Calculated properties

Compound	Space group	Case	Functional	Remark	Result	lab value
HfV$_{2}$O$_{7}$ (hafnium vanadium oxide)	Pa$\bar{3}$, no. 205	substitutional antimony on the hafnium site, 1 of 4 replaced	r2SCAN	-	a-axis length 8.827 Å; mean dopant-site bond length (CN = 6) 1.991 Å; relative change in volume per atom -1.539 %	-
intermetallic TiMnFeCo	F$\bar{4}$3m, no. 216	-	r2SCAN	doubtful	a-axis length 5.855 Å; calculated density 7.202 g/cm^3; mean nearest-neighbour distance 2.535 Å; closest atom–atom distance 2.535 Å	-
intermetallic CrMn$_{2}$Co	P4/mmm, no. 123	-	PBEsol	doubtful	a-axis length 2.849 Å; c-axis lattice parameter 5.534 Å; calculated density 8.163 g/cm^3; mean nearest-neighbour distance 2.440 Å; closest atom–atom distance 2.436 Å	-
LaVO4	I41/a	Cl substituting for O, 12.5% Cl	HSE06	-	a-axis length 5.394 Å; c-axis lattice parameter 12.43 Å; average distance from the impurity site to its closest neighbour 2.503 Å; relative change in volume per atom 12.04 %	-
ScZn2BiO6	R3	Au substituting for Zn (site 2 of 2), 1 in 8	r2SCAN	-	a-axis length 5.363 Å; c-axis lattice parameter 14.30 Å; mean dopant-site bond length (CN = 3) 2.199 Å; relative change in volume per atom 1.784 %	-
Sn$_{3}$HfS$_{3}$Se$_{5}$	P3m1, no. 156	substitutional arsenic on the sulfur site (site 3 of 3), 1 of 9 replaced	rVV10	-	a-axis length 3.859 Å; c-axis lattice parameter 23.63 Å; mean dopant-site bond length (CN = 3) 2.774 Å; relative change in volume per atom -0.516 %	-
intermetallic SrMgGa$_{4}$	P6/mmm, no. 191	-	r2SCAN	-	a-axis length 4.523 Å; c-axis lattice parameter 7.208 Å; calculated density 5.082 g/cm^3; mean nearest-neighbour distance 2.804 Å; closest atom–atom distance 2.611 Å	-
Na4Ca2Ge2ICl11	P1	middle pair	HSE06	-	a-axis length 10.20 Å; lattice constant b 10.37 Å; c-axis lattice parameter 10.32 Å; d$_{min}$(I–I) 4.201 Å	-
BaMg2AgGe	I4mm	-	r2SCAN	-	a-axis length 4.578 Å; c-axis lattice parameter 12.17 Å	-
ZnSiO3	Pnma	In substituting for Si, 25% In	r2SCAN	-	a-axis length 5.032 Å; lattice constant b 7.536 Å; c-axis lattice parameter 4.895 Å; mean dopant-site bond length (CN = 6) 2.149 Å; relative change in volume per atom 12.15 %	-
BeAl2SiN4	I-42m	Hg substituting for Al, 1 in 16	r2SCAN	-	a-axis length 4.234 Å; c-axis lattice parameter 8.528 Å; mean dopant-site bond length (CN = 4) 2.150 Å; relative change in volume per atom 1.649 %	-
V2O5	P21/c	N substituting for O (site 3 of 3), 5% N	rVV10	-	a-axis length 5.120 Å; lattice constant b 5.546 Å; c-axis lattice parameter 8.052 Å; mean dopant-site bond length (CN = 2) 1.818 Å; relative change in volume per atom 1.806 %	-
intermetallic Pt$_{7}$Ni	Fm$\bar{3}$m, no. 225	substitutional silver on the nickel site, 1 of 4 replaced	r2SCAN	-	a-axis length 7.828 Å; mean dopant-site bond length (CN = 12) 2.821 Å	-
SrHI	P4/nmm, no. 129	-	HSE06+D3	-	a-axis length 4.264 Å; c-axis lattice parameter 8.883 Å; calculated density 4.433 g/cm^3; mean nearest-neighbour distance 2.797 Å; average interlayer distance d 8.883 Å	a = 4.371, c = 8.45 Å (PbFCl type), density = 4.43 g/cm³ (PbClF type, 298 K)
intermetallic Pd$_{5}$Ag$_{2}$	C2/c, no. 15	substitutional lead on the silver site, doped with 12.5% lead	r2SCAN	-	a-axis length 12.56 Å; lattice constant b 4.834 Å; c-axis lattice parameter 7.290 Å; mean dopant-site bond length (CN = 12) 2.845 Å; relative change in volume per atom 1.220 %	-
Ta$_{3}$VN$_{4}$ (tantalum vanadium nitride)	P$\bar{6}$m2, no. 187	-	r2SCAN	-	a-axis length 2.899 Å; c-axis lattice parameter 11.28 Å; calculated density 13.14 g/cm^3; mean nearest-neighbour distance 2.177 Å; closest atom–atom distance 2.124 Å	-
BaSr2AlO4F	I4/mcm	Y substituting for Sr, 1 in 8	HSE06	-	a-axis length 6.884 Å; c-axis lattice parameter 11.14 Å; mean dopant-site bond length (CN = 8) 2.530 Å; relative change in volume per atom -1.063 %	-
Zr$_{2}$Hf$_{3}$C$_{2}$N$_{3}$	C2/m, no. 12	substitutional bismuth on the hafnium site (next to 3 C and 3 N), 1 of 9 replaced	r2SCAN	-	a-axis length 5.684 Å; lattice constant b 3.283 Å; c-axis lattice parameter 13.52 Å; mean dopant-site bond length (CN = 6) 2.466 Å; relative change in volume per atom 2.695 %	-
rock-salt TiN	-	substitutional antimony on the titanium site, 1 of 27 replaced	r2SCAN	-	a-axis length 4.261 Å; mean dopant-site bond length (CN = 6) 2.128 Å; relative change in volume per atom 1.505 %	-
ZnAl$_{2}$SnO$_{6}$ (zinc aluminum tin oxide)	R3, no. 146	-	r2SCAN	-	a-axis length 5.023 Å; c-axis lattice parameter 13.37 Å	-
Na$_2$ScSbTe$_4$	#10	-	r2SCAN	-	a-axis length 7.544 Å; lattice constant b 4.321 Å; c-axis lattice parameter 7.879 Å	-
Na$_{3}$AlAs$_{2}$ (sodium aluminum arsenide)	Ibam, no. 72	-	HSE06	-	a-axis length 6.946 Å; lattice constant b 13.59 Å; c-axis lattice parameter 6.186 Å	a = 13.604, b = 6.895, c = 6.227 Å (on the paper's own axes)
InGaAlSb$_{3}$ (indium gallium aluminum antimonide)	Pm, no. 6	substitutional lead on the aluminum site (site 2 of 2), 1 of 4 replaced	r2SCAN	-	a-axis length 7.799 Å; lattice constant b 4.508 Å; c-axis lattice parameter 10.96 Å; mean dopant-site bond length (CN = 4) 2.944 Å; relative change in volume per atom 3.241 %	-
Hf2V2C3	C2/m	Zr substituting for Hf, 1 in 10	r2SCAN	-	a-axis length 10.72 Å; lattice constant b 3.153 Å; c-axis lattice parameter 5.263 Å; mean dopant-site bond length (CN = 5) 2.311 Å; relative change in volume per atom 0.292 %	-